Computed values

## monoclinic ordered Ge0.25Si0.75O2 (C2/m), +1% biaxial strain in the (010) plane
PBE results
electron effective mass: 0.41 m_e

## Mg4TeO7 (F-43m)
HSE06@PBE results
calculated band gap: 2.45 eV

## tetragonal Bi2HgO6 (P42/mnm)
PBEsol results
remark: doubtful
density of states within about 0.4 eV of the Fermi level: 0.258 states/eV per atom

## monoclinic Al4GaN6Y (Cm), +3% biaxial strain in the (100) plane
MACE-MPA-0 (machine-learned potential) results
volume: 12.4 Å³/atom

## rhombohedral C3Ge2Si5 (R3m)
PBE results
volume: 13.9 Å³/atom

## monoclinic HgSeSnTe (Pm), -0.8% biaxial strain in the (100) plane
rVV10 results
lattice constant a: 4.373 Å
lattice constant b: 4.295 Å
lattice constant c: 12.43 Å
density: 7.481 g/cm³
mean distance to the nearest neighbour: 2.953 Å
shortest distance from Te to its first shell of neighbours: 3.024 Å

## 1T-vanadium ditelluride (P-3m1)
LDA results
remark: doubtful
mean Fermi velocity: 2.949 10⁵ m/s

## MnZn3 (P4/mmm), +1.6% biaxial strain in the (001) plane, other dimensions held
PBEsol results
density of states within about 0.4 eV of the Fermi level: 0.418 states/eV per atom
largest spin moment on one atom: 2.703 μB
energy relative to the unstrained cell: 3.814 meV/atom
mean in-plane stress, positive in tension: 3.525 GPa
lab value: unstrained MnZn3 (α): ordered moment = 2.5 μB (for Mn, neutron diffraction)

## CdZnSeTe (R3m), on the lattice of MgZnSeTe
PBE0@PBE results
calculated smallest direct gap: 2.358 eV

## monoclinic C2N5Ti7 (C2/m), C2/m order with 52% unlike pairs
r²SCAN results
density of states within about 0.4 eV of the Fermi level: 0.336 states/eV per atom

## trigonal CdSb2Sn (P3m1)
PW91 results
density of states within about 0.2 eV of the Fermi level: 0.262 states/eV per atom

## PbTe (P63/mmc)
PBEsol results
volume: 41.3 Å³/atom
lab value: PbTe (Fm-3m): volume = 33.60 Å³/atom (diffraction)

## monoclinic ordered AgGa0.5Al0.5O2 (C2/m), at 20 GPa
mBJ results
calculated band gap: 2.17 eV

## trigonal CsCu3S2 (P-3m1), -4.5% uniaxial strain along [1-100]
HSE06 results
calculated smallest direct gap: 2.534 eV

## rhombohedral AuClSbSc (R3m), at 1.5 GPa
vdW-DF results
calculated smallest direct gap: 0.581 eV

## orthorhombic zirconium silicate (Cmmm)
PBEsol results
mean electronic relative permittivity: 4.587
long-wavelength refractive index (mean over directions): 2.142
lab value: ZrSiO4 (phase not stated): electronic permittivity = 3.8 (from refractive index squared); ZrSiO4 (zircon, I41/amd): refractive index = 1.97 (approximate mean index)

## NaCl-type tin monoselenide, +0.8% biaxial strain in the (001) plane
PBEsol results
energy relative to the unstrained cell: 1.342 meV/atom
mean in-plane stress, positive in tension: 1.194 GPa

## cubic Li3ScSrTe4 (P-43m)
PBE results
elastic constant C44: 5.61 GPa
Poisson's ratio (Hill average): 0.391
longitudinal speed of sound in a polycrystal: 3.252 km/s
transverse speed of sound in a polycrystal: 1.374 km/s
elastic Debye temperature: 142.1 K

## hexagonal HfV (P-6m2)
PBE results
lowest optical phonon at the zone centre (negative if imaginary): 62.63 cm⁻¹

## trigonal ordered Cd0.5Zn0.5O (P3m1), -0.5% biaxial strain in the (0001) plane
PBE+D3(BJ) results
energy relative to the unstrained cell: 0.439 meV/atom
mean in-plane stress, positive in tension: -0.667 GPa

## tetragonal lanthanum niobate (P-4m2)
HSE06 results
calculated band gap: 2.80 eV
lab value: LaNbO4 (C2/c): optical gap = 4.35 eV (from a fit that allows for excitons, at an unstated temperature, by diffuse reflectance, on a powder)

## monoclinic Co2Rh3Ru (C2/m)
PBEsol results
volume: 12.5 Å³/atom

## Li2AuAgZn2 (P-6m2)
rSCAN results
density of states within about 0.2 eV of the Fermi level: 0.311 states/eV per atom

## tetragonal ordered Mo0.5W0.5O3 (P4mm), +1.2% biaxial strain in the (110) plane
PBEsol results
mean in-plane stress, positive in tension: 4.329 GPa